First-principles data

DFT-HSE06 gives Ca5Ge3 (I4/mcm) a density of states within about 0.4 eV of the Fermi level of 0.393 states/eV per atom.
mBEEF predicts that Pb replacing Bi in Pd3AuBi2Sb6 (R-3) (1 in 8) (remark: doubtful: it includes the strain energy of another functional's geometry) has a substitution energy of 0.1 eV.
MACE-MPA-0 (machine-learned potential) predicts that potassium tantalum oxide (KTaO3) (R-3) has a volume of 16 Å³/atom. In the lab, KTaO3 (Pm-3m) shows a volume of 12.69 Å³/atom (298 K, diffraction).
r2SCAN+D3(BJ) gives scandium sesquiselenide (Sc2Se3) (R-3m) an energy of formation of -1.9 eV/atom.